formula & space group & theory & result & experimental value \\
\hline
tetragonal Ru2MoNb5 & I4/mmm, No. 139 & r²SCAN & average Nb Bader charge 0.66 e; average Mo Bader charge -0.53 e; average Ru Bader charge -1.37 e & - \\
ScZrPt2Zn2 & P-3m1 & r²SCAN & ρλ product along the least favorable axis 12.9 ×10⁻¹⁶ Ω m² & - \\
YRh6P4 & P-6 & r²SCAN & real part of the dielectric function at 633 nm 12; imaginary permittivity ε″ at 633 nm 20 & - \\
trigonal Al2NbHf3C2 & P3m1, No. 156 & r²SCAN & 2p-projected electron count per C site in the occupied bands 3.2; occupied C 2p band center relative to the Fermi level -3.68 eV & - \\
tetragonal AlMnO4 & I41md, No. 109 & r²SCAN+U & optical absorption per unit volume of a small spherical particle in water between 400 and 700 nm 8.7 μm²/μm³; optical absorption per unit volume of a small spherical particle in water between 700 and 1350 nm 9.7 μm²/μm³ & - \\
tetragonal YBa2TlF8 & I-4m2, No. 119 & r²SCAN & average Tl Bader charge 0.87 e; average Ba Bader charge 1.72 e; average Y Bader charge 2.43 e; average F Bader charge -0.84 e & - \\
monoclinic Cs2MnSO4F3 & P21/c, No. 14 & r²SCAN+U & atomic volume 18.1 Å3/atom & volume = 17.89 Å³/atom (diffraction) \\
tetragonal Rh2USi2 & I4/mmm, No. 139 & r²SCAN & formation energy from the elements -0.98 eV atom⁻¹ & - \\
tetragonal V2ScO4 & I41/amd, No. 141 & r²SCAN+U & L* (CIELAB colour) 45; a* coordinate in CIELAB color space 0.00; CIELAB b* -7; C* 7 & - \\
monoclinic Sc2OCl2 & C2/m, No. 12 & r²SCAN+rVV10 & effective hole mass along a direction tilted 5° from the normal to the a–b plane 1.9 m_e; mh* along b 2.6 m_e; hole effective mass mh* at 5° from [100] 7.8 m_e & - \\
tetragonal Sn6YSr & P4/mmm, No. 123 & r²SCAN & reflectivity at 450 nm 71 %; reflectivity at 550 nm 78 %; reflectivity at 633 nm 79 %; reflectivity at 650 nm 80 % & - \\
monoclinic YP3O9 & Cc, No. 9 & r²SCAN & elastic modulus c44 31.4 GPa; elastic modulus c55 25.9 GPa; elastic modulus c66 35.6 GPa; elastic modulus c15 -17.7 GPa; elastic modulus c25 -2.3 GPa; elastic modulus c35 -2.9 GPa & - \\